{"compound": "ordered Sn1.5Ge0.5SiN4", "space_group": "Pm, no. 6", "system": "under uniaxial strain of +2% in the [001] direction", "method": "HSE06@PBE", "theoretical energy band gap [eV]": 2.2}
{"compound": "TaHfC2", "space_group": "P4/mmm, no. 123", "method": "PET-OMat-S (machine-learned potential)", "Hill shear modulus [GPa]": 193.1, "VRH Young's modulus [GPa]": 468.2, "C11 [GPa]": 515.8, "C12 [GPa]": 181.9, "C13 [GPa]": 111.8, "C33 [GPa]": 598.1, "measured": "TaHfC2 (alloy, Fm-3m): Young's modulus = 549 GPa (95.7% dense)"}
{"compound": "Mg2SmNd", "space_group": "Fm-3m, no. 225", "method": "PBEsol", "D(E) averaged from about 0.2 eV below to about 0.2 eV above EF [states/eV per atom]": 4.094, "mean Fermi velocity ⟨vF⟩ [10⁵ m/s]": 0.766, "near-EF spin polarization [%]": 80.93, "highest spin magnetic moment among all atomic sites [Bohr magnetons]": 5.805}
{"compound": "ordered Ga0.75Al0.25N", "space_group": "P3m1, no. 156", "system": "-1.2% equibiaxial strain in (10-10)", "method": "PET-OMat-S (machine-learned potential)", "strain energy Es [meV per atom]": 4.035, "average in-plane stress (tensile positive) [GPa]": -4.701}
{"compound": "ordered Sc0.25In0.25Al0.5N", "space_group": "P3m1, no. 156", "system": "under an applied pressure of 4.5 GPa", "method": "PBEsol", "cell parameter a [Å]": 3.279, "lattice parameter c [Å]": 10.54, "density [g/cm³]": 4.563, "mean nearest-neighbour distance [Å]": 1.949, "shortest In–neighbor distance in the first coordination shell [Å]": 2.078, "longest center-to-vertex distance in the In coordination polyhedron [Å]": 2.181}
{"compound": "C14 HfFe2", "space_group": "P63/mmc", "system": "+2.25% uniaxial strain along [0001]", "method": "PBE", "mean transverse strain ε_trans [%]": -0.566}
{"compound": "layered perovskite Li2La2Ti3O10", "system": "under an applied pressure of 4 GPa", "method": "PET-OMAD-S (machine-learned potential)", "atomic volume [Å^3/atom]": 11}
{"compound": "W2AuAl5", "space_group": "P4/mmm", "method": "PBE", "atomic volume [Å^3/atom]": 16}
{"compound": "Li2BaMgP2O8", "space_group": "P-3, no. 147", "method": "PBE", "cell parameter a [Å]": 5.090, "lattice parameter c [Å]": 7.183, "density [g/cm³]": 3.766, "mean nearest-neighbour distance [Å]": 1.754}
{"compound": "EuSn3", "space_group": "P4/mmm", "method": "PBEsol", "density [g/cm³]": 8.248, "mean nearest-neighbour distance [Å]": 3.305, "cell parameter a [Å]": 4.673, "lattice parameter c [Å]": 4.683, "mean distance between the europium site and the 12 closest atoms [Å]": 3.307}
{"compound": "SnSi2O6", "space_group": "C222", "method": "r²SCAN+SOC", "theoretical energy band gap [eV]": 3.8}
{"compound": "Nb4WCN4", "space_group": "P3m1, no. 156", "method": "PET-OMat-S (machine-learned potential)", "atomic volume [Å^3/atom]": 11}